Computed values

Cd3HgS2Se2 (Pmm2); Stillinger-Weber (force field); arithmetic mean of the Voigt and Reuss shear moduli 31.76 GPa; VRH Young's modulus 80.50 GPa; Poisson's ratio νH in the Hill approximation 0.268; isotropic aggregate VP 4.086 km s⁻¹; speed of sound (shear waves, polycrystal) 2.302 km s⁻¹; ΘD (elastic) 256.3 K
monoclinic SnTiZr2Te8 (#10); MACE-MPA-0 (machine-learned potential); arithmetic mean of the Voigt and Reuss shear moduli 8.34 GPa; VRH Young's modulus 20.05 GPa
tetragonal HfTi2CN2 (#139); PET-OMat-S (machine-learned potential); arithmetic mean of the Voigt and Reuss shear moduli 167.1 GPa; VRH Young's modulus 410.7 GPa; elastic stiffness constant C11 457.9 GPa; elastic stiffness constant C12 150.2 GPa; elastic stiffness constant C13 121.8 GPa; elastic stiffness constant C33 575.8 GPa
rhombohedral Al2InScO6 (#146); MACE-MPA-0 (machine-learned potential); arithmetic mean of the Voigt and Reuss shear moduli 91.13 GPa; VRH Young's modulus 235.7 GPa; elastic stiffness constant C11 340.4 GPa; elastic stiffness constant C12 150.8 GPa; elastic stiffness constant C13 112.6 GPa; elastic stiffness constant C33 287.3 GPa
wurtzite gallium(III) nitride, with the lattice vectors of AlN; PW91; arithmetic mean of the Voigt and Reuss shear moduli 92.61 GPa; VRH Young's modulus 253.5 GPa; elastic stiffness constant C11 458.6 GPa; elastic stiffness constant C12 275.9 GPa; elastic stiffness constant C13 236.9 GPa; elastic stiffness constant C33 478.7 GPa [observed: unstrained GaN (P63mc): shear modulus 118 GPa, Young's modulus 320 GPa, C11 390 GPa (298 K), C13 106 GPa (single crystal, 300 K); unstrained GaN (wurtzite, P63mc): C12 145 GPa (single crystal, bulk), C33 390 GPa (298 K)]
orthorhombic Pt2Co3Re3 (#38); PET-OMat-S (machine-learned potential); arithmetic mean of the Voigt and Reuss shear moduli 118.3 GPa; VRH Young's modulus 306.6 GPa
orthorhombic VMoN2 (#25); PET-OMat-S (machine-learned potential); arithmetic mean of the Voigt and Reuss shear moduli 196.9 GPa; VRH Young's modulus 498.6 GPa; Poisson's ratio νH in the Hill approximation 0.267; isotropic aggregate VP 8.955 km s⁻¹; speed of sound (shear waves, polycrystal) 5.053 km s⁻¹; ΘD (elastic) 792.4 K
NbMo5N6 (C2/m); PET-OMat-S (machine-learned potential); arithmetic mean of the Voigt and Reuss shear moduli 205.0 GPa; VRH Young's modulus 510.7 GPa; Poisson's ratio νH in the Hill approximation 0.245; isotropic aggregate VP 8.265 km s⁻¹; speed of sound (shear waves, polycrystal) 4.800 km s⁻¹; ΘD (elastic) 730.9 K
TiWNi2Si4 (P2/m); PET-OMat-S (machine-learned potential); arithmetic mean of the Voigt and Reuss shear moduli 74.02 GPa; VRH Young's modulus 192.3 GPa
rhombohedral Fe3AsO7 (#160); CHGNet 0.3.0 (machine-learned potential); arithmetic mean of the Voigt and Reuss shear moduli 29.48 GPa; VRH Young's modulus 79.73 GPa; elastic stiffness constant C11 117.0 GPa; elastic stiffness constant C12 67.21 GPa; elastic stiffness constant C13 75.56 GPa; elastic stiffness constant C33 146.5 GPa
orthorhombic TiHfSiGe (#25); PET-OMAD-S (machine-learned potential); arithmetic mean of the Voigt and Reuss shear moduli 46.96 GPa; VRH Young's modulus 125.0 GPa
tetragonal lanthanum oxide fluoride; PBE; arithmetic mean of the Voigt and Reuss shear moduli 46.84 GPa; VRH Young's modulus 122.3 GPa; total energy with respect to the R-3m structure -5.01 meV atom⁻¹; Poisson's ratio νH in the Hill approximation 0.306; isotropic aggregate VP 5.330 km s⁻¹
trigonal RuZr2N3 (#164); PET-OMat-S (machine-learned potential); arithmetic mean of the Voigt and Reuss shear moduli 136.9 GPa; VRH Young's modulus 349.7 GPa; elastic stiffness constant C11 458.6 GPa; elastic stiffness constant C12 151.2 GPa; elastic stiffness constant C13 193.4 GPa; elastic stiffness constant C33 369.1 GPa
BaSrIn4Bi4 (P-3m1); PET-OMat-S (machine-learned potential); arithmetic mean of the Voigt and Reuss shear moduli 15.20 GPa; VRH Young's modulus 38.88 GPa; elastic stiffness constant C11 54.08 GPa; elastic stiffness constant C12 22.07 GPa; elastic stiffness constant C13 17.51 GPa; elastic stiffness constant C33 44.18 GPa
Co2MoAl (Fm-3m); PET-OMat-S (machine-learned potential); arithmetic mean of the Voigt and Reuss shear moduli 43.91 GPa; VRH Young's modulus 121.8 GPa; elastic stiffness constant C11 189.8 GPa; elastic stiffness constant C12 173.0 GPa; elastic stiffness constant C44 109.3 GPa; Poisson's ratio νH in the Hill approximation 0.386
trigonal Hg2CdSeTe2 (#156); Stillinger-Weber (force field); arithmetic mean of the Voigt and Reuss shear moduli 18.17 GPa; VRH Young's modulus 48.13 GPa; elastic stiffness constant C11 71.81 GPa; elastic stiffness constant C12 33.06 GPa; elastic stiffness constant C13 31.39 GPa; elastic stiffness constant C33 75.72 GPa
rhombohedral Al5PAs2Sb2 (#160); PET-MAD-S 1.6 (machine-learned potential); arithmetic mean of the Voigt and Reuss shear moduli 34.43 GPa; VRH Young's modulus 87.01 GPa; elastic stiffness constant C11 110.1 GPa; elastic stiffness constant C12 37.92 GPa; elastic stiffness constant C13 32.17 GPa; elastic stiffness constant C33 127.9 GPa
cubic Sr6N2BiAs (#225); r2SCAN; arithmetic mean of the Voigt and Reuss shear moduli 41.44 GPa; VRH Young's modulus 97.38 GPa; elastic stiffness constant C11 111.4 GPa; elastic stiffness constant C12 19.20 GPa; elastic stiffness constant C44 38.61 GPa
hexagonal CrVN2 (#194); PET-OMat-S (machine-learned potential); arithmetic mean of the Voigt and Reuss shear moduli 244.5 GPa; VRH Young's modulus 579.6 GPa; elastic stiffness constant C11 563.4 GPa; elastic stiffness constant C12 109.1 GPa; elastic stiffness constant C13 158.7 GPa; elastic stiffness constant C33 847.0 GPa
trigonal Cd2AsCl (#156); PET-OMat-S (machine-learned potential); arithmetic mean of the Voigt and Reuss shear moduli 8.05 GPa; VRH Young's modulus 21.70 GPa; elastic stiffness constant C11 55.47 GPa; elastic stiffness constant C12 35.26 GPa; elastic stiffness constant C13 11.17 GPa; elastic stiffness constant C33 23.13 GPa
trigonal GaBAs2 (#156); PET-OMAD-S (machine-learned potential); arithmetic mean of the Voigt and Reuss shear moduli 53.27 GPa; VRH Young's modulus 133.2 GPa; elastic stiffness constant C11 156.2 GPa; elastic stiffness constant C12 53.05 GPa; elastic stiffness constant C13 40.73 GPa; elastic stiffness constant C33 225.9 GPa
δ1-molybdenum mononitride; PET-OMAD-S (machine-learned potential); arithmetic mean of the Voigt and Reuss shear moduli 123.1 GPa; VRH Young's modulus 328.2 GPa; elastic stiffness constant C11 490.1 GPa; elastic stiffness constant C12 193.9 GPa; elastic stiffness constant C13 259.3 GPa; elastic stiffness constant C33 567.8 GPa [observed: MoN (P63mc): shear modulus 190 GPa (ultrasonic sound velocities)]
tetragonal Zn4CdS5 (#119); PET-OMAD-S (machine-learned potential); arithmetic mean of the Voigt and Reuss shear moduli 29.16 GPa; VRH Young's modulus 77.11 GPa; elastic stiffness constant C11 119.2 GPa; elastic stiffness constant C12 35.78 GPa; elastic stiffness constant C13 60.56 GPa; elastic stiffness constant C33 98.38 GPa
Li8TiO6 (P63cm); LDA; arithmetic mean of the Voigt and Reuss shear moduli 53.66 GPa; VRH Young's modulus 133.1 GPa; elastic stiffness constant C11 150.7 GPa; elastic stiffness constant C12 57.84 GPa; elastic stiffness constant C13 51.42 GPa
trigonal Sn2Ge3Si7 (#156); SevenNet-0 (machine-learned potential); arithmetic mean of the Voigt and Reuss shear moduli 26.66 GPa; VRH Young's modulus 70.21 GPa; elastic stiffness constant C11 98.30 GPa; elastic stiffness constant C12 45.06 GPa; elastic stiffness constant C13 41.94 GPa; elastic stiffness constant C33 121.6 GPa
monoclinic SnSiGe2O8 (#12), C2/m ordering, 33% unlike pairs; MACE-MPA-0 (machine-learned potential); arithmetic mean of the Voigt and Reuss shear moduli 123.7 GPa; VRH Young's modulus 309.8 GPa; highest Γ-point phonon frequency of the simulation cell 842.5 cm^-1; relative energy E_rel (reference: P-1 ordering) 19.36 meV atom⁻¹; Poisson's ratio νH in the Hill approximation 0.252; isotropic aggregate VP 8.017 km s⁻¹
hexagonal AlTa6SiC4 (#187); PET-OMAD-S (machine-learned potential); arithmetic mean of the Voigt and Reuss shear moduli 117.0 GPa; VRH Young's modulus 298.6 GPa; elastic stiffness constant C11 339.5 GPa; elastic stiffness constant C12 127.0 GPa; elastic stiffness constant C13 184.0 GPa; elastic stiffness constant C33 339.2 GPa
rhombohedral SnTi2MnO6 (#146); CHGNet 0.3.0 (machine-learned potential); arithmetic mean of the Voigt and Reuss shear moduli 40.07 GPa; VRH Young's modulus 107.5 GPa; elastic stiffness constant C11 204.9 GPa; elastic stiffness constant C12 108.1 GPa; elastic stiffness constant C13 72.28 GPa; elastic stiffness constant C33 138.4 GPa
monoclinic Al2InAsSb2 (#8), with the lattice vectors of GaAl2AsSb2; PBEsol; arithmetic mean of the Voigt and Reuss shear moduli 28.08 GPa; VRH Young's modulus 74.53 GPa; Poisson's ratio νH in the Hill approximation 0.327; isotropic aggregate VP 4.655 km s⁻¹; speed of sound (shear waves, polycrystal) 2.360 km s⁻¹
monoclinic Al2Cu3AgTi2 (#6); PET-OMat-S (machine-learned potential); arithmetic mean of the Voigt and Reuss shear moduli 40.68 GPa; VRH Young's modulus 109.4 GPa; Poisson's ratio νH in the Hill approximation 0.345; isotropic aggregate VP 5.216 km s⁻¹; speed of sound (shear waves, polycrystal) 2.536 km s⁻¹; ΘD (elastic) 346.2 K
monoclinic In2GeSiO7 (#8); SevenNet-0 (machine-learned potential); arithmetic mean of the Voigt and Reuss shear moduli 48.07 GPa; VRH Young's modulus 128.8 GPa; Poisson's ratio νH in the Hill approximation 0.340; isotropic aggregate VP 6.194 km s⁻¹; speed of sound (shear waves, polycrystal) 3.051 km s⁻¹; ΘD (elastic) 434.5 K
B20 CoSi (P213), on the lattice of CoGe; SevenNet-0 (machine-learned potential); arithmetic mean of the Voigt and Reuss shear moduli 45.45 GPa; VRH Young's modulus 104.0 GPa; elastic stiffness constant C11 87.66 GPa; elastic stiffness constant C12 29.36 GPa; elastic stiffness constant C44 61.22 GPa [observed: unstrained CoSi (P213): C11 354.3 GPa (single crystal, 6.5 K, sound velocities), C12 133.2 GPa (single crystal, 6.5 K, sound velocities), C44 115.9 GPa (single crystal, 300 K)]